First-principles data

| Formula | Space group | Case | Functional | V/N [Å³/atom] | observed |
|---|---|---|---|---|---|
| NaPd2Al | P4/mmm | - | r2SCAN meta-GGA | 16.4 | - |
| AlNiBaSi2 | P-6m2 | - | r2SCAN meta-GGA | 20.0 | - |
| Rh2Ga4FeCu5O13 | P-6m2 | - | r2SCAN+U | 11.2 | - |
| Co2NiS6 | Pbca | - | r2SCAN meta-GGA | 14.5 | - |
| Bi2PbAg2Te2 | R-3m | - | r2SCANh | 33.6 | - |
| NbLaBaO5 | P-1 | - | r2SCAN meta-GGA | 14.9 | - |
| TaMgN2 | Pnma | no spin | r2SCAN meta-GGA | 10.3 | - |
| VPdAu | Pmmn | - | r2SCAN meta-GGA | 15.5 | - |
| TiHfAuO5 | P-1 | - | HSE06 hybrid DFT | 12.8 | - |
| 2H-WS2 | - | - | r2SCAN+rVV10 | 18.1 | volume = 17.68 Å³/atom (diffraction) |
| MoScSbO6 | P-1 | - | r2SCAN meta-GGA | 12.9 | - |
| IrNiMoSi2 | P21/m | - | r2SCAN meta-GGA | 13.4 | - |